Formula  Space group  System  Method  Remark  Theoretical least direct gap [eV]  measured
cubic NdN  Fm-3m, #225  geometry optimized with r2SCAN  LAK  4f levels left out  0.38  -
FePS3  C2/m  on the r2SCAN+rVV10 structure  r2SCAN0  -  3.89  -
orthorhombic Pb2(VO)3(SeO3)5  Pnma, #62  -  B3LYP  -  4.09  -
delafossite CuInO2  R-3m  -  r2SCANh  -  2.24  -
orthorhombic CsErZnSe3  Cmcm, #63  geometry from r2SCAN plus rVV10 nonlocal correlation  DFT-HSE06  4f levels left out  3.13  optical gap = 2.56 eV (for the face normal to the 10.9 Å axis, at an unstated temperature, by optical absorption, on a single crystal)
Zn3As2  P42/nmc  -  DFT-HSE06  -  0.58  Zn3As2 (I41/acd): band gap = 1.0 eV
alpha-MgH2  -  -  r2SCAN+D4  -  5.29  -
zero-dimensional perovskite Cs4PbBr6  R-3c, #167  geometry from r2SCAN plus rVV10 nonlocal correlation  LC-ωPBE  -  9.42  optical gap = 3.94 eV (single crystal, 295 K, optical absorption)
SbTeI  C2/m  on the r2SCAN+rVV10 structure  HSE06 with spin-orbit coupling  -  1.38  -
zinc-blende AlP  F-43m  -  vdW-DF3-opt2  -  3.15  smallest direct gap = 3.62 eV (zincblende, 298 K)
Co3Al2Si3O12  Ia-3d  -  HSE06+D3  D3 may have made this false  5.06  -
orthorhombic Ag2PdO2  Immm, #71  geometry optimized with r2SCAN  DD-r2SCANH with spin-orbit coupling  -  1.99  -
wurtzite BeO  P63mc, #186  -  AM05  -  7.55  band gap = 10.59 eV (ground-state structure, not zinc-blende)
ZrW2O8  P213  on the r2SCAN structure  G₀W₀@HSE06  -  6.50  band gap = 4.0 eV
monoclinic Na2ZnGe2S6  Cc, #9  geometry optimized with r2SCAN  G₀W₀@r2SCAN  -  4.20  band gap = 3.25 eV
rock salt LiH  -  -  PBE0  -  4.63  -
orthorhombic CsTmCdTe3  Cmcm, #63  -  optB86b-vdW  4f levels left out  1.47  band gap = 2.01 eV (orthorhombic)
cubic NaBrO3  P213, #198  -  HSEsol  -  6.49  -
argyrodite (Ag8GeS6)  -  -  MS2  it relaxed far from the starting structure  0.78  band gap = 1.4 eV (single crystal)
monoclinic Tl2Te3  Cc, #9  -  LAK  -  1.12  Tl2Te3 (C2/c): band gap = 0.7 eV
cubic Ba2YTaO6  Fm-3m, #225  -  r2SCAN0  -  6.15  band gap = 4.6 eV (powder, diffuse reflectance)
2H-MoSe2  -  -  DFT-HSE06  -  1.94  smallest direct gap = 1.69 eV (2H, single crystal, 77 K, A exciton series limit, E perpendicular to c, exciton absorption series)
monoclinic KSb5S8  Pc, #7  -  PBE+D3  -  1.40  optical gap = 1.82 eV (crystalline)
cubic CdSc2S4  Fd-3m, #227  geometry optimized with r2SCAN  r2SCANh  -  1.98  optical gap = 2.3 eV (spinel, optical absorption)